DFT results

monoclinic CsO2PS [P21/c]; r2SCAN+rVV10; density 3.40 g/cm³; decomposition energy (negative if stable) 17 meV/atom; E_coh 4.55 eV/atom
monoclinic trisodium niobate (Na3NbO4) [C2]; hybrid DFT (HSE06); calculated smallest valence-to-conduction band separation at the same k-point 5.77 eV
Ba(N3)Cl [P21/m]; DFT (r2SCAN); highest Γ-point phonon frequency without LO–TO splitting 2142 1/cm; wavenumber of the most intense Raman band in the 120–400 cm⁻¹ region 201 1/cm; Raman scattering efficiency of the strongest peak in the 120–400 cm⁻¹ range 276.3 10⁻⁹ per cm and steradian; Raman efficiency summed over all non-longitudinal modes between 120 and 400 cm⁻¹ 647.5 10⁻⁹ per cm and steradian; area of the most intense Raman band in the 120–400 cm⁻¹ range as a percentage of the full-spectrum area 35 %
CsRuIrAs2 [Cccm]; DFT (r2SCAN); volume 24 Å³ per atom
monoclinic aluminium tantalate (AlTaO4) [P2/c]; DFT (r2SCAN); net spin moment 0.0 μ_B/atom
rhombohedral AlInO6Te [R3]; hybrid DFT (HSE06); net spin moment 0.0 μ_B/atom
HfBeB [Pmmm]; r2SCAN+rVV10; net spin moment 0.0 μ_B/atom
rhombohedral CaCl4GeLa2 [R-3m]; r2SCAN+rVV10 with independent particles and G0W0's gap; IPA optical dielectric constant 8.42
cubic In2O4Ra [Fd-3m]; DFT (r2SCAN); net spin moment 0.0 μ_B/atom
tetragonal BeCs3H5 [I4/mcm]; hybrid DFT (HSE06); calculated smallest valence-to-conduction band separation at the same k-point 3.67 eV
Zr6FePb2 [P-62m]; DFT (r2SCAN); net spin moment 0.0 μ_B/atom
Sc2CBr2 [P-3m1]; hybrid DFT (HSE06); calculated smallest valence-to-conduction band separation at the same k-point 2.02 eV
triclinic Ge4Hg3O12Rb6 [P1]; r2SCAN with independent particles and HSE06's gap, at long wavelengths; static birefringence Δn (IPA) 0.141; independent-particle refractive index in the long-wavelength limit 1.86
epsilon-Fe2N [P-31m], double counting: following, kelvin: 600; PBEsol+DMFT at 600 K; share of the density of states projected onto magnetic ions at the poorer gap edge in dynamical mean-field theory (0 if there is no gap or a wide band sets it) 0.0 %
orthorhombic CrSi4V [Cmmm]; DFT (r2SCAN) (remark: the magnetic order is undecided); net spin moment 0.1 μ_B/atom
orthorhombic LaNi2Th2 [Cmmm], without spin polarization; DFT (r2SCAN); formation energy -0.3 eV/atom
cubic Cs2F6LiSc [Fm-3m]; DFT (r2SCAN); density 4.44 g/cm³; decomposition energy (negative if stable) 36 meV/atom; E_coh 4.78 eV/atom
rock-salt BaO [Fm-3m]; DD-r2SCANH with spin-orbit coupling; minimum direct energy gap less the fundamental gap with the dielectric-dependent hybrid DD-r²SCANH 0.00 eV
AcCoN3 [C2/m]; DFT (r2SCAN); formation energy -0.6 eV/atom
orthorhombic AsBrHg2 [Pmma]; r2SCAN+D4; calculated VBM–CBM gap 0.7 eV
cubic RuSi2Tc [Fm-3m]; DFT (LDA); TD-DFT optical penetration depth δp at λ = 30.4 nm 23.3 nm; TD-DFT optical penetration depth δp at λ = 58.4 nm 7.4 nm; reflectance at a wavelength of 30.4 nm from time-dependent density functional theory 0.55 %; reflectance at a wavelength of 58.4 nm from time-dependent density functional theory 36.6 %
cubic AlIrLiMg [F-43m]; DFT (r2SCAN); formation energy -0.4 eV/atom
tetragonal Ag2LaMg2 [I4/mmm]; PET-MAD; (∂P/∂T)_V at 300 K (MLIP) 2.92 MPa/K
orthorhombic AgHg3Y2 [Pmm2]; r2SCAN+rVV10; density 10.72 g/cm³; E_coh 2.84 eV/atom; DOS at the Fermi level 0.51 per eV per atom
rhombohedral selenium disulphide (SeS2) [R-3m]; DFT (r2SCAN); electron DOS mass 0.19 m0; electron effective mass in the lightest direction 0.13 m0; heaviest principal electron mass 0.49 m0; energy separation to the next conduction band at the CBM 0.75 eV; hole density-of-states effective mass 6.94 m0; mh* along the lightest direction 0.51 m0
Pb3AsSe2 [P-3m1]; DFT (r2SCAN); volume 28 Å³ per atom
Na4Au3 [I-43d]; r2SCAN+rVV10; formation energy -0.2 eV/atom
hexagonal RuSb3Zr5 [P-62m], without spin polarization; DFT (r2SCAN); volume 21 Å³ per atom
CaNiSi3 [I4mm]; DFT (r2SCAN); lowest principal value of ρe-ph at 300 K from the r2SCAN functional 16.31 micro-ohm cm; resistivity anisotropy ρ_max/ρ_min (r2SCAN) 1.65; resistivity due to phonon scattering at 77 K, calculated with Ziman's formula 1.97 micro-ohm cm; r2SCAN relative temperature coefficient of the electron-phonon resistivity, d(ln ρ)/dT, at 300 K 0.40 % per K; r2SCAN Drude scattering time τ at 300 K 10.9 fs; r2SCAN plasma frequency 4.89 eV
alpha-cadmium diphosphide; DFT (r2SCAN); density 4.12 g/cm³; decomposition energy (negative if stable) -45 meV/atom; E_coh 2.82 eV/atom [experiment: density = 4.19 g/cm³ (α, single crystal, directly measured density)]
orthorhombic NiO2Sr [Cmcm]; DFT (r2SCAN); volume 14 Å³ per atom [experiment: volume = 14.34 Å³/atom (diffraction)]
monoclinic Cl2F4N2O4 [Pm]; the Bethe-Salpeter equation (on r2SCAN's bands); BSE binding energy of the lowest singlet exciton 4.526 eV; splitting between the lowest singlet and the lowest bright exciton 3258 meV; total oscillator strength of the first bright excitonic transition 0.10 per nm³; oscillator strength of the first bright exciton along its strongest polarization direction 0.3 per nm³; lowest-exciton singlet-triplet energy gap ΔEST 1184.6 meV